According to DFT-r2SCAN, MgCd<sub>2</sub>SeTe<sub>2</sub> (space group C2) has a mass density of 5.791 g/cm³, an average distance from each atom to its closest neighbor of 2.765 Å, a cell length a of 7.538 Å, a length of lattice vector b of 4.318 Å, a cell length c of 10.30 Å and a lattice angle β of the conventional cell of 94.22 deg.
At the DFT-r2SCAN level, Ti5Ge (space group Cmmm) shows a mass density of 5.250 g/cm³, an average distance from each atom to its closest neighbor of 2.755 Å, a cell length a of 3.942 Å, a length of lattice vector b of 13.02 Å, a cell length c of 3.846 Å and a mean distance d<sub>avg</sub> of the 12 nearest atoms from the Ge site of 2.858 Å.
According to DFT-r2SCAN, CdAgPt2In2 (space group P-4m2) has a mass density of 10.90 g/cm³, an average distance from each atom to its closest neighbor of 2.747 Å and a mean distance d<sub>avg</sub> of the 4 nearest atoms from the Ag site of 2.755 Å.
According to DFT-HSE06, Cd<sub>6</sub>SeS<sub>5</sub> (space group P-62m) has a mass density of 6.010 g/cm³, an average distance from each atom to its closest neighbor of 2.717 Å, a cell length a of 6.707 Å, a cell length c of 6.481 Å and a mean distance d<sub>avg</sub> of the 6 nearest atoms from the Cd site of 2.761 Å.
According to DFT-r2SCAN, Zn<sub>3</sub>Au<sub>2</sub>Y (space group P6/mmm) has a mass density of 10.51 g/cm³, an average distance from each atom to its closest neighbor of 2.728 Å, a cell length a of 5.290 Å, a cell length c of 4.428 Å and a mean distance d<sub>avg</sub> of the 6 nearest atoms from the Au site of 2.690 Å.
At the DFT-PBEsol level, V<sub>3</sub>NbSe<sub>10</sub> (space group P1) shows a mass density of 6.044 g/cm³, an average distance from each atom to its closest neighbor of 2.399 Å, a cell length a of 6.255 Å, a length of lattice vector b of 6.260 Å, a cell length c of 8.122 Å and a mean nearest-neighbour (NN) distance of niobium for a coordination number of 6 of 2.532 Å.
At the DFT-r2SCAN level, Ti2HfMo2 (space group R-3m) shows a mass density of 8.980 g/cm³, an average distance from each atom to its closest neighbor of 2.669 Å, a cell length a of 4.573 Å, a cell length c of 14.28 Å and a mean distance d<sub>avg</sub> of the 14 nearest atoms from the Hf site of 3.013 Å.
At the DFT-r2SCAN level, RhRu<sub>2</sub>ScB<sub>2</sub> (space group Cmmm) shows a mass density of 8.198 g/cm³, an average distance from each atom to its closest neighbor of 2.284 Å, a cell length a of 5.498 Å, a length of lattice vector b of 9.247 Å, a cell length c of 2.961 Å and a mean distance d<sub>avg</sub> of the 20 nearest atoms from the Sc site of 3.087 Å.
As measured, IrSbSe (pyrite type, P213) has a density of 11.04 g/cm³ (298 K, ordered, X-ray density). At the DFT-r2SCAN level, IrSbSe (space group Pmn2<sub>1</sub>) shows a mass density of 10.39 g/cm³, an average distance from each atom to its closest neighbor of 2.551 Å, a cell length a of 3.942 Å, a length of lattice vector b of 5.120 Å, a cell length c of 6.221 Å and a mean distance d<sub>avg</sub> of the 6 nearest atoms from the Ir site of 2.578 Å.
According to DFT-r2SCAN, PdNi2Ga (space group P4/mmm) has a mass density of 9.868 g/cm³, an average distance from each atom to its closest neighbor of 2.581 Å, a cell length a of 3.651 Å and a cell length c of 3.706 Å.
According to DFT-PBEsol, antimony oxybromide (space group P4/nmm) has a mass density of 5.990 g/cm³, an average distance from each atom to its closest neighbor of 2.533 Å, a cell length a of 3.793 Å, a cell length c of 8.387 Å and a mean distance d<sub>avg</sub> of the 4 nearest atoms from the Sb site of 2.253 Å.
Measurements on In (I4/mmm) find a density of 7.31 g/cm³ (face-centred tetragonal, 293 K) and a = 3.251 Å (tetragonal, 298 K, body-centred cell). At the DFT-PBEsol level, bct indium shows a mass density of 7.469 g/cm³, a cell length a of 3.238 Å, a cell length c of 4.870 Å and an average distance from the In site to its first coordination shell of 3.302 Å.
According to DFT-r2SCAN, AuSbSn (space group P4/nmm) has a mass density of 9.696 g/cm³, an average distance from each atom to its closest neighbor of 2.833 Å, a cell length a of 4.202 Å, a cell length c of 8.483 Å and a mean distance d<sub>avg</sub> of the 8 nearest atoms from the Sb site of 3.170 Å.
According to DFT-r2SCAN, GaKRbF<sub>5</sub> (space group Pmmm) has a mass density of 3.382 g/cm³, an average distance from each atom to its closest neighbor of 2.135 Å, a cell length a of 3.880 Å, a length of lattice vector b of 5.894 Å, a cell length c of 6.211 Å and a mean distance d<sub>avg</sub> of the 6 nearest atoms from the Ga site of 1.892 Å.
According to rVV10, Sn<sub>2</sub>VSe<sub>6</sub> (space group R-3) (remark: not the ground state; doubtful) has a mass density of 5.638 g/cm³, an average distance from each atom to its closest neighbor of 2.593 Å, a cell length a of 6.773 Å, a cell length c of 16.95 Å and a mean distance d<sub>avg</sub> of the 6 nearest atoms from the V site of 2.531 Å.
As measured, AlLa3 (Pm-3m) has a density of 5.576 g/cm³ (cubic, X-ray density) and a = 5.049 Å (single crystal, 40 K, single-crystal X-ray diffraction). At the DFT-PBEsol level, AlLa<sub>3</sub> (space group Pm-3m) shows a mass density of 6.313 g/cm³, an average distance from each atom to its closest neighbor of 3.455 Å, a cell length a of 4.887 Å and a mean distance d<sub>avg</sub> of the 12 nearest atoms from the Al site of 3.455 Å.